With PBEsol, we obtain for a neutral Fe vacancy in Fe3Ag (space group Pm-3m) (32-atom cell, Fe-rich) a defect formation energy of 1.30 eV.
Calculations on LiH<sub>2</sub>OCl (space group Cmcm, no. 63) with PBE+D3 yield an energy of formation of -1.44 eV per atom. In experiments on it, the formation enthalpy is -712.5 kJ/mol (powder, 298.15 K, National Bureau of Standards evaluation of thermochemical measurements).